DFT results

GGA-PBEsol gives Hf3P4V (P3m1, no. 156) (remark: without LO-TO splitting) a highest Γ-point phonon frequency of 411 cm-1.
PBEsol+DMFT predicts that GeOP2Ti (Cc, no. 9) has a maximum long-time d-shell magnetic moment in the paramagnetic phase of 0.000 μB and a largest instantaneous d-shell magnetic moment of 1.401 μB.
rVV10 predicts that AlGa2N4Sc (Pmm2, no. 25) has a conduction-band effective mass of 0.28 mₑ.
HSE gives Cu4MgNb (F-43m, no. 216) a B_0 of 126 GPa.
r2SCAN+SOC gives AgHfPt2 (P4/mmm, no. 123) a V/N of 17 Å³/atom.
GAM predicts that Cr2In (I4/mmm, no. 139) has a V/N of 15 Å³/atom.
r²SCAN gives CsIrS2 (R3m, no. 160) a calculated E_g (direct) of 1.709 eV.
rSCAN predicts that AuMgZn (Imma, no. 74) (remark: doubtful: it includes the strain energy of another functional's geometry) has a heat of formation of -0.4 eV atom⁻¹.
r2SCAN+D3(BJ) predicts that LiNRb2 (P-4m2, no. 115) has an average DOS within approximately ±0.4 eV of the Fermi level of 0.596 states/eV per atom.
r²SCAN gives Cu3MgPd2 (P4/mmm, no. 123) (lattice fixed to that of Pd2AgCu3) an average DOS within approximately ±0.2 eV of the Fermi level of 0.322 states/eV per atom.
DFT-LDA predicts that GeNi3 (P63/mmc, no. 194) has a lowest q = 0 optical phonon frequency ν_opt (minus sign if imaginary) of 51.31 cm-1.
GGA-PBEsol gives AsPRu (Pmn21, no. 31) ((001) plane strained biaxially by +1%) an E_strained − E_unstrained of 3.911 meV/atom and a mean biaxial stress (tension positive) of 4.036 GPa.
MACE-MPA-0 (machine-learned potential) gives O4PbSr2 (P21/m, no. 11) a heat of formation of -2.0 eV atom⁻¹. Experimentally, O4PbSr2 (Pbam) has a formation enthalpy of -1565 kJ/mol (powder, 298.15 K, isoperibol solution calorimetry in 6M HCl).
r²SCAN predicts that AuZn (P213, no. 198) has a calculated energy gap of 0.0 eV. In experiments on AuZn (CsCl type, Pm-3m), the band gap is 0 eV (a metal, no gap).
PBEsol+D3(BJ) predicts that AgInO4Zn2 (I-42m, no. 121) (remark: without LO-TO splitting) has a highest Γ-point phonon frequency of 564 cm-1.
SOGGA predicts that CoN (F-43m) has an average DOS within approximately ±0.2 eV of the Fermi level of 0.698 states/eV per atom and an avg. Fermi velocity v_F of 5.098 10⁵ m/s.